Relaxed structures from a DFT study of Cl on P's site in BP (F-43m)

They can include metastable forms and reference structures, such as a clean host or a free molecule. Learned potentials proposed many of the starting structures, and made any amorphous part.

A periodic cell (B27ClP26, charge -1, atomic moments summing to 0.5 μB), relaxed in r2SCAN with forces of up to 0.11 eV/Å left:
54
Lattice="-6.8043 0 6.8043 0 6.8043 6.8043 -6.8043 6.8043 0" pbc="T T T"
B -4.451 6.718 2.346
B -0.182 2.434 2.453
P -3.409 3.396 3.387
P -5.683 5.675 3.383
P -7.947 7.946 3.391
B -4.55 4.537 4.518
B -6.814 6.806 4.531
B -9.077 9.06 4.53
B -4.548 9.071 4.53
B -6.811 2.261 4.554
B -11.35 6.804 4.563
P -10.193 7.946 5.65
P -5.667 3.407 5.659
P -7.939 5.668 5.66
P -3.406 5.662 5.659
P -5.676 7.934 5.66
P -7.948 10.207 5.658
B -4.358 2.435 6.681
B -0.194 6.612 6.671
B -6.807 4.527 6.807
B -9.079 6.805 6.804
B -4.541 6.799 6.802
B -6.813 9.071 6.801
B -2.27 9.064 6.805
B -9.08 11.335 6.819
B -4.547 11.34 6.805
Cl -12.275 7.75 7.769
P -7.942 3.394 7.931
P -10.193 5.647 7.925
P -5.67 5.665 7.931
P -7.944 7.942 7.933
P -3.407 7.928 7.931
P -10.203 10.214 7.934
P -5.684 10.203 7.931
P -7.961 12.461 7.931
B -9.079 4.534 9.057
B -6.809 6.802 9.073
B -9.078 9.077 9.073
B -4.545 9.067 9.072
B -11.346 11.331 9.076
B -6.822 11.338 9.071
B -9.076 13.603 9.077
P -7.943 5.666 10.192
P -10.219 7.941 10.189
P -5.676 7.935 10.208
P -12.494 10.202 10.196
P -7.941 10.2 10.199
P -10.217 12.472 10.202
B -9.085 6.808 11.324
B -13.604 11.336 11.333
B -9.079 11.336 11.34
P -7.957 7.921 12.464
P -10.216 10.197 12.464
P -12.496 12.454 12.457

A periodic cell (B27ClP26, charge -1, atomic moments summing to 0.5 μB), relaxed in r2SCAN with forces of up to 0.10 eV/Å left:
54
Lattice="-6.8043 0 6.8043 0 6.8043 6.8043 -6.8043 6.8043 0" pbc="T T T"
B -2.273 4.53 2.266
B -0.077 2.326 2.385
B -4.469 6.734 2.384
P -3.41 3.393 3.39
P -5.68 5.655 3.402
P -7.952 7.924 3.4
B -4.552 4.539 4.528
B -6.808 6.798 4.541
B -9.067 9.054 4.525
B -4.541 9.067 4.54
B -6.798 11.326 4.528
P -5.666 3.397 5.644
P -10.203 7.941 5.642
P -7.941 5.664 5.658
P -3.403 5.661 5.665
P -5.675 7.933 5.669
P -7.946 10.204 5.665
B -4.326 2.462 6.592
B -0.219 6.598 6.592
B -6.802 4.519 6.793
B -9.083 6.805 6.793
B -4.54 6.795 6.802
B -6.811 9.07 6.802
B -2.267 9.06 6.793
B -9.077 11.334 6.826
P -7.936 3.387 7.915
P -10.217 5.673 7.915
P -5.673 5.657 7.924
P -7.948 7.935 7.925
P -3.402 7.929 7.925
P -10.211 10.196 7.912
P -5.677 10.207 7.925
P -7.943 12.472 7.912
Cl -12.48 7.932 8.183
B -6.81 6.798 9.06
B -9.086 9.071 9.066
B -4.54 9.066 9.06
B -11.34 11.322 9.063
B -6.814 11.347 9.063
B -9.068 13.599 9.066
P -7.94 5.668 10.194
P -10.202 7.941 10.204
P -5.675 7.932 10.198
P -12.474 10.21 10.206
P -7.941 10.202 10.187
P -10.213 12.467 10.187
B -9.088 6.811 11.329
B -6.811 9.064 11.341
B -9.077 11.334 11.329
B -11.344 13.604 11.341
P -7.951 7.923 12.447
P -12.488 12.467 12.448
P -10.213 10.201 12.462
B -11.353 11.346 13.598

A periodic cell (B27ClP26), relaxed in HSE06:
54
Lattice="-6.8043 0 6.8043 0 6.8043 6.8043 -6.8043 6.8043 0" pbc="T T T"
B -2.273 4.53 2.268
B -4.487 6.747 2.375
B -6.863 9.118 2.375
P -3.409 3.393 3.389
P -5.684 5.652 3.408
P -7.956 7.924 3.407
B -2.265 2.257 4.524
B -4.546 4.538 4.524
B 0 4.523 4.524
B -6.807 6.8 4.543
B -2.28 6.803 4.524
B -4.543 9.064 4.543
P -5.672 3.407 5.639
P -10.199 7.936 5.638
P -7.944 5.662 5.661
P -3.405 5.662 5.662
P -5.675 7.933 5.67
P -7.944 10.203 5.662
B -4.322 2.478 6.595
B -0.223 6.583 6.595
B -6.8 4.526 6.798
B -9.081 6.808 6.797
B -4.538 6.795 6.803
B -6.812 9.069 6.803
B -2.269 9.057 6.798
B -9.077 11.334 6.813
B -4.55 11.339 6.798
P -7.934 3.386 7.914
P -10.22 5.675 7.915
P -5.672 5.662 7.926
P -7.945 7.935 7.927
P -3.405 7.929 7.927
P -10.202 10.209 7.922
P -5.678 10.202 7.926
P -7.953 12.461 7.922
Cl -12.479 7.932 8.151
B -4.539 4.526 9.064
B -6.809 6.798 9.064
B -2.27 6.797 9.065
B -9.08 9.068 9.065
B -4.541 9.067 9.063
B -6.811 11.338 9.063
P -7.941 5.667 10.193
P -10.198 7.941 10.211
P -5.675 7.933 10.193
P -12.471 10.213 10.212
P -7.943 10.201 10.192
P -10.211 12.468 10.192
B -4.541 6.8 11.338
B -6.809 9.064 11.338
B -9.077 11.335 11.334
P -7.956 7.928 12.443
P -12.482 12.457 12.444
P -10.21 10.202 12.466

A periodic cell (B27ClP26, charge -1, net moment 1 μB), relaxed in HSE06 with forces of up to 0.24 eV/Å left:
54
Lattice="-6.8043 0 6.8043 0 6.8043 6.8043 -6.8043 6.8043 0" pbc="T T T"
B -4.451 6.718 2.346
B -0.182 2.434 2.453
P -3.409 3.396 3.387
P -5.683 5.675 3.383
P -7.947 7.946 3.391
B -4.55 4.537 4.518
B -6.814 6.806 4.531
B -9.077 9.06 4.53
B -4.548 9.071 4.53
B -6.811 2.261 4.554
B -11.35 6.804 4.563
P -10.193 7.946 5.65
P -5.667 3.407 5.659
P -7.939 5.668 5.66
P -3.406 5.662 5.659
P -5.676 7.934 5.66
P -7.948 10.207 5.658
B -4.358 2.435 6.681
B -0.194 6.612 6.671
B -6.807 4.527 6.807
B -9.079 6.805 6.804
B -4.541 6.799 6.802
B -6.813 9.071 6.801
B -2.27 9.064 6.805
B -9.08 11.335 6.819
B -4.547 11.34 6.805
Cl -12.275 7.75 7.769
P -7.942 3.394 7.931
P -10.193 5.647 7.925
P -5.67 5.665 7.931
P -7.944 7.942 7.933
P -3.407 7.928 7.931
P -10.203 10.214 7.934
P -5.684 10.203 7.931
P -7.961 12.461 7.931
B -9.079 4.534 9.057
B -6.809 6.802 9.073
B -9.078 9.077 9.073
B -4.545 9.067 9.072
B -11.346 11.331 9.076
B -6.822 11.338 9.071
B -9.076 13.603 9.077
P -7.943 5.666 10.192
P -10.219 7.941 10.189
P -5.676 7.935 10.208
P -12.494 10.202 10.196
P -7.941 10.2 10.199
P -10.217 12.472 10.202
B -9.085 6.808 11.324
B -13.604 11.336 11.333
B -9.079 11.336 11.34
P -7.957 7.921 12.464
P -10.216 10.197 12.464
P -12.496 12.454 12.457

A periodic cell (B27ClP26, charge -1, net moment 1 μB), relaxed in DD-RSH-CAM:
54
Lattice="-6.8043 0 6.8043 0 6.8043 6.8043 -6.8043 6.8043 0" pbc="T T T"
B -4.46 6.727 2.337
B -0.182 2.433 2.452
P -3.406 3.393 3.386
P -5.682 5.676 3.382
P -7.947 7.943 3.391
B -4.549 4.536 4.517
B -6.812 6.806 4.532
B -9.076 9.057 4.531
B -4.548 9.069 4.531
B -6.808 2.259 4.552
B -11.353 6.808 4.564
P -5.668 3.408 5.658
P -7.943 5.67 5.659
P -3.404 5.66 5.656
P -10.192 7.944 5.65
P -5.677 7.935 5.66
P -7.948 10.207 5.656
B -4.36 2.431 6.686
B -0.193 6.611 6.671
B -6.807 4.53 6.805
B -9.08 6.805 6.81
B -4.54 6.797 6.8
B -6.813 9.072 6.801
B -2.273 9.064 6.806
B -9.079 11.335 6.819
B -4.548 11.341 6.81
Cl -12.278 7.756 7.767
P -7.943 3.395 7.929
P -10.193 5.647 7.931
P -5.67 5.666 7.93
P -7.941 7.94 7.93
P -3.41 7.928 7.93
P -10.201 10.215 7.939
P -5.682 10.201 7.93
P -7.961 12.46 7.936
B -9.077 4.533 9.058
B -6.81 6.801 9.072
B -9.075 9.073 9.073
B -4.545 9.066 9.072
B -11.347 11.333 9.076
B -6.819 11.336 9.072
B -9.079 13.604 9.077
P -7.941 5.665 10.192
P -10.219 7.94 10.189
P -5.675 7.933 10.203
P -12.493 10.203 10.196
P -7.943 10.2 10.2
P -10.22 12.473 10.205
B -9.083 6.809 11.324
B -13.602 11.336 11.334
B -9.081 11.336 11.34
P -7.957 7.925 12.462
P -10.218 10.199 12.464
P -12.494 12.453 12.457
